Computed values

Zr2MnFe3 [R-3m] by r²SCAN -> calculated density 7.41 g cm⁻³, energy relative to the most stable decomposition products 5 meV atom⁻¹, cohesive energy 4.95 eV atom⁻¹, electronic density of states at the Fermi level N(EF) 0.34 per eV per atom
Co3Pt [Pm-3m] by r²SCAN -> calculated density 12.65 g cm⁻³, energy relative to the most stable decomposition products 33 meV atom⁻¹, cohesive energy 5.05 eV atom⁻¹, electronic density of states at the Fermi level N(EF) 0.61 per eV per atom
L12 TaIr3 [Pm-3m], (111) surface by r²SCAN -> H adsorption energy (r2SCAN) -0.87 eV, E_ads of OH (r2SCAN) -0.897 eV, r2SCAN adsorption energy of H relative to that of OH 0.03 eV
CNSOF5 [Pnma] by r2SCAN+rVV10 -> magnetic moment 0.00 μ_B/atom
Ba2SiO4 (barium orthosilicate) [Pnma] by r²SCAN -> cell volume per atom 18.7 Å^3/atom; vs lab value: volume 15.84 Å³/atom (diffraction)
zinc aluminate spinel, neutral Al vacancy (V_Al) by r²SCAN -> vacancy-induced change in total magnetic moment 3 Bohr magnetons
CuMg2InSe4 [I-42m] by HSE06 -> computed Eg (direct) 1.91 eV, calculated density 4.39 g cm⁻³, energy relative to the most stable decomposition products 14 meV atom⁻¹
Ho4Ni10In21 [C2/m] by r²SCAN (remark: 4f moments left out) -> magnetic moment 0.00 μ_B/atom
D019 GdAl3 by r²SCAN -> calculated density 4.97 g cm⁻³, energy relative to the most stable decomposition products -22 meV atom⁻¹, cohesive energy 4.15 eV atom⁻¹, electronic density of states at the Fermi level N(EF) 0.31 per eV per atom; vs lab value: density 4.96 g/cm³ (hexagonal)
wolframite-type magnesium tungstate by HSE06 -> computed band gap 4.95 eV; vs lab value: band gap 4.06 eV (wolframite, monoclinic)
BaCd3Ga [I4mm] by r2SCAN+rVV10 -> bulk elastic modulus 47 GPa
GaAl7N8 [Cm] by a search for surface states (r2SCAN) (remark: may differ on a face or cut of like energy) -> computed intrusion of empty surface bands into the bulk gap 1.10 eV, computed intrusion of filled surface bands into the bulk gap 0.36 eV, computed part of the energy gap Eg taken up by surface states 1.46 eV
BaZr(BO3)2 (barium zirconium borate) [R-3c] by r²SCAN -> calculated density 4.37 g cm⁻³, energy relative to the most stable decomposition products -24 meV atom⁻¹, cohesive energy 6.89 eV atom⁻¹
sillenite-type Bi12GeO20 by r2SCAN+rVV10 -> bulk elastic modulus 68 GPa; vs lab value: bulk modulus 63.3 GPa
NbTe5 [Cmcm] by r2SCAN+D4 -> exfoliation energy 13.8 meV/Å², exfoliation energy E_exf (dispersion term omitted) 3.52 meV/Å²
V2WMo(210) surface [Fm-3m] by r²SCAN -> surface energy 3.30 J m-2